Computed values

1. LaC in C2/m: r²SCAN+rVV10 volume 24.8 Å³ per atom
2. La0.75Gd1.25O3 in P-3m1, random alloy: r²SCAN volume 15.0 Å³ per atom
3. V$_{1.5}$Sb$_{0.5}$O$_{5}$ in C2/c, no. 15, random alloy: r²SCAN volume 10.6 Å³ per atom
4. anhydrite (CaSO$_{4}$): r²SCAN volume 12.7 Å³ per atom [experiment: volume 12.73 Å³/atom (diffraction)]
5. cubic ordered ZnTe$_{0.75}$Se$_{0.25}$ in P-43m, no. 215: r²SCAN+rVV10 volume 26.6 Å³ per atom
6. Ta2.25Nb0.75Sn in Pm-3n, random alloy: r²SCAN volume 18.6 Å³ per atom
7. cubic VBaO$_{3}$ in Pm-3m, no. 221: r²SCAN volume 12.2 Å³ per atom
8. hexagonal Nb$_{2}$SrBa$_{3}$O$_{9}$ in P6$_{3}$/m, no. 176: r²SCAN volume 16.5 Å³ per atom [experiment: volume 16.36 Å³/atom (diffraction)]
9. Cr2Ga0.75Ge0.25C in P63/mmc, random alloy: r²SCAN volume 11.8 Å³ per atom
10. monoclinic SiAs: r²SCAN+rVV10 volume 22.9 Å³ per atom
11. monoclinic Sc$_{5}$SiS$_{5}$ in C2/m, no. 12: r²SCAN volume 19.8 Å³ per atom
12. Ga$_{0.75}$In$_{0.25}$TaO$_{4}$ in P2/c, no. 13, random alloy: r²SCAN volume 11.0 Å³ per atom
13. TiTe3 in Cmcm: r²SCAN+rVV10 volume 27.6 Å³ per atom
14. Sc$_{0.5}$Y$_{0.5}$VO$_{4}$ in I4$_{1}$/amd, no. 141, random alloy: r²SCAN volume 12.5 Å³ per atom
15. olivine-type Mg$_{2}$SiS$_{4}$: r²SCAN volume 20.0 Å³ per atom
16. orthorhombic RbH$_{2}$SBr in Pmma, no. 51: r²SCAN+rVV10 volume 26.7 Å³ per atom
17. MgAl$_{0.5}$Rh$_{1.5}$O$_{4}$ in Fd-3m, no. 227, random alloy: r²SCAN volume 10.7 Å³ per atom
18. HfRh$_{0.733}$Co$_{0.267}$ in Pm-3m, no. 221, random alloy: r²SCAN volume 16.9 Å³ per atom
19. tetragonal UPS in P4/nmm, no. 129: r²SCAN volume 20.0 Å³ per atom [experiment: volume 19.34 Å³/atom (diffraction)]
20. AlSb0.364As0.636 in F-43m, random alloy: r²SCAN+rVV10 volume 24.9 Å³ per atom
21. Ta0.75Zr0.25Ir3 in Pm-3m, random alloy: r²SCAN volume 15.0 Å³ per atom
22. rhombohedral Li$_{2}$CdC$_{2}$O$_{6}$ in R-3, no. 148: r²SCAN+rVV10 volume 10.1 Å³ per atom
23. Co0.5Zn0.5Pt in P4/mmm, random alloy: r²SCAN volume 13.9 Å³ per atom
24. tetragonal ordered Sn$_{0.75}$Ge$_{0.25}$Te in P4/mmm, no. 123: r²SCAN+rVV10 volume 30.4 Å³ per atom
25. HgTe0.886S0.114 in F-43m, random alloy: r²SCAN+rVV10 volume 33.5 Å³ per atom
26. ReSeS in P-1: r²SCAN+rVV10 volume 19.7 Å³ per atom
27. Ba$_{3}$Ta$_{2.5}$Nb$_{2.5}$O$_{15}$ in P4/mbm, no. 127, random alloy: r²SCAN volume 13.8 Å³ per atom
28. Sn0.738Si0.262O2 in P42/mnm, random alloy: r²SCAN volume 10.9 Å³ per atom
29. Pu3Br7F in Cm: r²SCAN+rVV10 volume 34.3 Å³ per atom
30. monoclinic TaTeS in P2$_{1}$/m, no. 11: r²SCAN+rVV10 volume 23.3 Å³ per atom
31. 12R-PbI$_{2}$ in R-3m, no. 166: r²SCAN+rVV10 volume 42.4 Å³ per atom [experiment: volume 41.84 Å³/atom (diffraction)]
32. Gd$_{0.25}$Y$_{0.75}$AlO$_{3}$ in Pnma, no. 62, random alloy: r²SCAN volume 10.2 Å³ per atom